HSE06 hybrid DFT predicts that rock-salt cesium hydride in Fm-3m has an isotropic modulus of rigidity of 7.13 GPa, a Young's modulus (isotropic average) of 17.2 GPa, a Poisson's ratio (polycrystalline average) of 0.206, a second-order elastic constant C11 of 22.9 GPa, a second-order elastic constant C12 of 3.2 GPa and a second-order elastic constant C13 of 3.2 GPa. In the lab, ZrCoSb (F-43m) shows a Young's modulus of 207 GPa (sound velocities). rVV10 gives half-Heusler ZrCoSb in F-43m an isotropic modulus of rigidity of 74.1 GPa, a Young's modulus (isotropic average) of 187 GPa, a Poisson's ratio (polycrystalline average) of 0.260, a second-order elastic constant C11 of 251 GPa, a second-order elastic constant C12 of 68.7 GPa and a second-order elastic constant C13 of 68.7 GPa. In experiments on BiFeO3 (R3c), the C11 is 215 GPa (by acoustic pump-probe spectroscopy, on a single crystal). r²SCAN+rVV10 predicts that rhombohedral bismuth ferrite in R3c has an isotropic modulus of rigidity of 43.3 GPa, a Young's modulus (isotropic average) of 116 GPa, a Poisson's ratio (polycrystalline average) of 0.341, a second-order elastic constant C11 of 238 GPa, a second-order elastic constant C12 of 134 GPa and a second-order elastic constant C13 of 59.1 GPa. Experimentally, Ta4AlC3 (P63/mmc) has a shear modulus of 132 GPa, a Young's modulus of 324 GPa and a Poisson's ratio of 0.23 (β). RPBE predicts that Ta4AlC3 MAX phase has an isotropic modulus of rigidity of 147 GPa, a Young's modulus (isotropic average) of 362 GPa, a Poisson's ratio (polycrystalline average) of 0.234, a second-order elastic constant C11 of 426 GPa, a second-order elastic constant C12 of 145 GPa and a second-order elastic constant C13 of 137 GPa. As measured, Si (Fd-3m) has a shear modulus of 66.6 GPa (isotropic aggregate from single-crystal data), a Young's modulus of 160 GPa (roughly), a Poisson's ratio of 0.22 (diamond, single crystal), a C11 of 165 GPa (293 K), a C12 of 63.9 GPa (diamond, 300 K) and a C13 of 67.4 GPa (single crystal, sample axes, axes 1 and 2 not cube axes, laser ultrasonics group velocity). DFT (PBEsol) predicts that diamond cubic Si in Fd-3m has an isotropic modulus of rigidity of 61.4 GPa, a Young's modulus (isotropic average) of 151 GPa, a Poisson's ratio (polycrystalline average) of 0.231, a second-order elastic constant C11 of 156 GPa, a second-order elastic constant C12 of 62.4 GPa and a second-order elastic constant C13 of 62.4 GPa. Measurements on WSi2 (I4/mmm) find a shear modulus of 204 GPa, a Young's modulus of 468 GPa, a Poisson's ratio of 0.14, a C11 of 442.8 GPa, a C12 of 121.7 GPa and a C13 of 81 GPa. r²SCAN+D3 predicts that tetragonal tungsten disilicide has an isotropic modulus of rigidity of 216 GPa, a Young's modulus (isotropic average) of 500 GPa, a Poisson's ratio (polycrystalline average) of 0.157, a second-order elastic constant C11 of 465 GPa, a second-order elastic constant C12 of 125 GPa and a second-order elastic constant C13 of 102 GPa. In experiments on MgFe2O4 (alloy, Fd-3m), the shear modulus is 80.1 GPa (ultrasonics at 300 MPa). r²SCAN+D4 gives inverse spinel magnesium ferrite in Imma an isotropic modulus of rigidity of 82.8 GPa, a Young's modulus (isotropic average) of 216 GPa and a Poisson's ratio (polycrystalline average) of 0.306. In experiments on BaMgF4 (Cmc21), the shear modulus is 33.18 GPa (orthorhombic, 293 K, Hill average of measured single-crystal constants, ultrasonic pulse) and the Poisson's ratio is 0.269 (orthorhombic, 293 K, Hill average of measured single-crystal constants, ultrasonic pulse). HSEsol gives barium magnesium fluoride in Cmc21 an isotropic modulus of rigidity of 33.9 GPa, a Young's modulus (isotropic average) of 86.4 GPa, a Poisson's ratio (polycrystalline average) of 0.274, a second-order elastic constant C11 of 148 GPa, a second-order elastic constant C12 of 37.4 GPa and a second-order elastic constant C13 of 70.2 GPa.